| crystal | space group | functional | remark | magnetization M [μ_B/atom] | observed |
|---|---|---|---|---|---|
| rutile chromium(IV) oxide | - | LAK | - | 0.7 | saturation moment per atom = 0.6667 μB (rutile, powder, 10 K, magnetometry) |
| europium oxysulfate (Eu2O2(SO4)) | No. 15 | RPBE | - | 1.3 | - |
| CeP2S7Tl2 | No. 14 | RPBE | it relaxed far from the starting structure | 0.1 | - |
| Cu4O3 | I41/amd | vdW-DF-cx | in its own antiferromagnetic order | 0.0 | - |
| manganese germanium phosphide (MnGeP2) | No. 122 | vdW-DF-cx | in its own antiferromagnetic order | 0.0 | - |
| europous oxide (EuO) | No. 225 | PBE | - | 3.5 | saturation moment per atom = 3.5 μB (NaCl type, 0 K) |
| EuPd2Si2 | No. 139 | HSE06 | in its own antiferromagnetic order | 0.0 | - |
| orthorhombic perovskite NaO3Os | - | LAK | in its own antiferromagnetic order | 0.0 | - |
| Y3Fe5O12 | Ia-3d | revPBE+D3 | - | 0.2 | saturation moment per atom = 0.25 μB (garnet, approximate value) |
| C15 HfZn2 | - | r2SCAN | - | 0.4 | - |
| MnNi | No. 123 | MS2 | in its own antiferromagnetic order | 0.0 | - |
| MnPt | P4/mmm | HSE06+D3 | in its own antiferromagnetic order | 0.0 | - |
| tetragonal Mn2Sb | P4/nmm | PBE | - | 0.4 | saturation moment per atom = 0.624 μB |
| MgZn2-type HfMn2 | - | AM05 | - | 0.0 | - |
| AlCu2Mn Heusler alloy | - | PBE+D3 | - | 0.9 | saturation moment per atom = 0.95 μB (moment per Mn) |
| cobaltous carbonate (CoCO3) | No. 167 | PBE+U | in its own antiferromagnetic order | 0.0 | - |
| MnSn2 | I4/mcm | PBE | in its own antiferromagnetic order | 0.0 | - |
| hexagonal GaMnPt | No. 194 | rev-vdW-DF2 | in its own antiferromagnetic order | 0.0 | net moment = 1.1 μB/atom (saturated by a field of about 0.5 T along c, from 2 to 50 K, by magnetometry, on a single crystal) |
| cubic cobaltosic oxide | - | HSE06+D3 | D3 may have made this false; in its own antiferromagnetic order | 0.0 | - |
| EuP2Zn2 | No. 164 | r2SCAN | - | 1.4 | saturation moment per atom = 1.4 μB (trigonal anti-La2O3 (CaAl2Si2) type, single crystal, in a saturating field, magnetisation versus field) |
| YNi2B2C | I4/mmm | B3LYP | - | 0.0 | - |
| Ba2EuO6Sb | No. 225 | revPBE+D3 | in its own antiferromagnetic order | 0.0 | - |
| skutterudite LaP12Ru4 | - | BEEF-vdW | - | 0.0 | - |
| O18Se5Sr2V3 | No. 62 | revPBE | it relaxed far from the starting structure; in its own antiferromagnetic order | 0.0 | - |
| B3Cd4GdO10 | No. 8 | rVV10 | - | 0.4 | - |
| CdCu3O12Ti4 | No. 204 | HSEsol | in its own antiferromagnetic order | 0.0 | - |
| TbFeO3 | Pnma | PBE | in its own antiferromagnetic order; 4f moments left out | 0.0 | - |
| infinite-layer LaNiO2 | - | BLYP | in its own antiferromagnetic order | 0.0 | - |
| pyrite-type rhodium diselenide | No. 205 | BLYP | - | 0.0 | - |
| full-Heusler MnNi2Sn | - | B3LYP | - | 1.1 | saturation moment per atom = 0.995 μB (L2_1 Heusler) |
| Sc2Al | P63/mmc | HSE06 | - | 0.2 | - |
| rutile manganous fluoride | - | r2SCAN+D4 | in its own antiferromagnetic order | 0.0 | - |